Computed values

At the MACE-MPA-0 (machine-learned potential) level, Ca$_2$CoO$_2$Cl$_2$ [I4/mmm] shows a volume of 17 Å³/atom.

According to PBEsol, Zr$_2$TaNb$_2$N$_5$ [R3m] has a volume of 11 Å³/atom.

At the PBE level, MgCuPCl [Pmm2] shows a volume of 23 Å³/atom.

At the PBE level, TaW$_2$Nb$_2$ [I4/mmm] shows a volume of 17 Å³/atom.

According to GFN1-xTB (tight binding), NbPtS$_4$ [P2/m] (under an applied pressure of 1 GPa) has a volume of 16 Å³/atom.

According to PET-OMat-S (machine-learned potential), SnSi3C2Ge2 [Cmm2] has a volume of 17 Å³/atom.

At the PBE level, orthorhombic ZnSiN$_2$ [Pna2$_1$] (-1.5% [010] uniaxial strain) shows a volume of 10 Å³/atom.

At the optB88-vdW level, tetragonal BaTiO$_3$ [P4mm] shows a volume of 13 Å³/atom. Measurements on it find a volume of 12.81 Å³/atom (298 K, diffraction).

According to PBE, ordered PdSe$_{0.75}$S$_{1.25}$ [R3] (under biaxial strain of -0.8% in the (0001) plane) has a volume of 19 Å³/atom.

At the PBE level, BaAg$_2$In [R-3m] shows a volume of 29 Å³/atom.

At the PBEsol level, MgSnZn2O4 [P-42m] (+0.8% uniaxial strain along [001]) shows a volume of 13 Å³/atom.

According to PET-OMAD-S (machine-learned potential), ordered Ge$_{0.2}$Si$_{0.8}$ [R3m] (+2% [0001] uniaxial strain) has a volume of 21 Å³/atom.

According to PET-OMat-S (machine-learned potential), Rb$_2$AuInI$_6$ [Fm-3m] has a volume of 42 Å³/atom.

According to MEAM (force field), MnFe2 [C2/m] (+1.2% uniaxial strain along [001]) has a volume of 12 Å³/atom.

At the r2SCAN+D3(BJ) level, ZnSiO$_3$ [R3m] shows a volume of 10 Å³/atom. Experiment gives ZnSiO3 (C2/c) a volume of 11.05 Å³/atom (diffraction).

According to rev-vdW-DF2, PF$_5$ [P6$_3$/mmc] has a volume of 13 Å³/atom.